{"formula": "Na2Ta2SeS3", "sg": "#156", "xc": "DFT (r2SCAN)", "remark": "doubtful: it includes the strain energy of another functional's geometry", "formation energy from the elements [eV atom⁻¹]": -1.30}
{"formula": "Mg2PN3", "sg": "#36", "xc": "DFT (r2SCAN)", "cell length a [Å]": 9.723, "b lattice parameter [Å]": 5.653, "unit-cell parameter c [Å]": 4.707, "lab value": "a = 9.759, b = 5.635, c = 4.743 Å (diffraction, on the paper's own axes)"}
{"formula": "β-Sr2SiO4", "sg": "#14", "xc": "r²SCAN+rVV10", "formation energy from the elements [eV atom⁻¹]": -3.36, "lab value": "formation enthalpy -3.448 eV/atom (monoclinic)"}
{"formula": "SnHg3S4", "sg": "I-42m", "case": "Cu substituting for Sn, 1 in 4", "xc": "hybrid DFT (HSE06)", "theoretical E_LUMO − E_HOMO [eV]": 0.000}
{"formula": "W-Mo-Ru compound W3MoRu12", "sg": "#25", "case": "neutral ruthenium-site vacancy (V_{Ru}) (site 5 of 8), relative to the pure elements, supercell of 32 atoms", "xc": "DFT (PBEsol)", "defect formation enthalpy ΔHf [eV]": 2.96}
{"formula": "Ga3B2NP4", "sg": "#160", "case": "(11-20) face, 5.2-Å-thick slab", "xc": "hybrid DFT (HSE06)", "theoretical smallest valence-to-conduction band gap at the same k-point [eV]": 0.629}
{"formula": "sodium actinium telluride NaAcTe2", "sg": "#166", "case": "(11-20) face, 9.4-Å-thick slab", "xc": "DFT (r2SCAN)", "ionization potential (IP) [eV]": 4.63}
{"formula": "hafnium zirconium tin selenide HfZrSn2Se8", "sg": "#156", "case": "antimony substituting for tin (Sb_{Sn}) (site 1 of 2), substitution level 1/6", "xc": "HSE06+D3(BJ)", "theoretical maximum gap around the Fermi energy [eV]": 0.316, "theoretical E_LUMO − E_HOMO [eV]": 0.000}
{"formula": "YPd6Sb4", "sg": "P-6m2", "xc": "DFT (PBEsol)", "density of states N(E) averaged over approximately EF ± 0.4 eV [states/eV per atom]": 0.440}
{"formula": "Ga5Ge", "sg": "Cmmm", "xc": "HISS", "density of states N(E) averaged over approximately EF ± 0.2 eV [states/eV per atom]": 0.308}
{"formula": "Co-Pt compound Co3Pt5", "sg": "#65", "case": "neutral cobalt-site vacancy (V_{Co}) (next to 2 Co and 10 Pt), Co-rich limit, 32-atom supercell", "xc": "DFT (PBEsol)", "defect formation enthalpy ΔHf [eV]": 1.14}
{"formula": "MoN", "sg": "P63/mmc", "case": "La substituting for Mo (site 1 of 2), 1 in 16", "xc": "DFT (LDA)", "density of states N(E) averaged over approximately EF ± 0.4 eV [states/eV per atom]": 0.415}
{"formula": "Nb2PtSi2", "sg": "P4/mbm", "case": "neutral Nb vacancy, 30-atom cell, from the pure elements", "xc": "rev-vdW-DF2", "remark": "doubtful: it includes the strain energy of another functional's geometry", "defect formation enthalpy ΔHf [eV]": 1.33}
{"formula": "Mo-Pt-Ni compound MoPtNi4", "sg": "#216", "case": "neutral nickel-site vacancy (V_{Ni}), 24 atoms/cell", "xc": "DFT (r2SCAN)", "density of states N(E) averaged over approximately EF ± 0.4 eV [states/eV per atom]": 0.958}
{"formula": "V2Mo5", "sg": "C2/m", "xc": "PET-OMAD-S (machine-learned potential)", "average volume per atom [Å³/atom]": 14.6}
{"formula": "Cr-Rh compound CrRh4", "sg": "#87", "case": "(110) face, 12.6-Å-thick slab", "xc": "DFT (PBEsol)", "net spin moment [μ_B/atom]": 0.24}